First-principles data

## Ca₂Ga₄GeSn (Cmmm, #65)
hybrid DFT (HSE06) results
calculated band gap: 0.00 eV

## PdSeTe (P3m1, #156), (1+1) SL
mBEEF results
calculated band gap: 0.00 eV

## BiTeU (P4/nmm, #129)
hybrid DFT (HSE06) results
calculated band gap: 0.00 eV

## wurtzite-derived N₃SbZn₂ (Cmc2₁, #36)
TASK results
calculated band gap: 1.19 eV
lab value: N3SbZn2 (alloy, P63mc): band gap 1.55 eV (film, 4.25 K, near-band-edge photoluminescence)

## ordered La₂Se₁.₅S₁.₅ (P1̄, #2), (2+2) SL
hybrid DFT (HSE06) results
calculated band gap: 1.41 eV

## AsPSiZn (P4̄, #81), (2+2) SL
hybrid DFT (HSE06) results
calculated band gap: 1.90 eV

## Br₃Cs₂I₃Mo (P3̄m1, #164), (2+2) SL
DFT (PBEsol) results
calculated band gap: 0.00 eV

## Ir₃V (Pm3̄m, #221)
DFT (r2SCAN) results
calculated band gap: 0.00 eV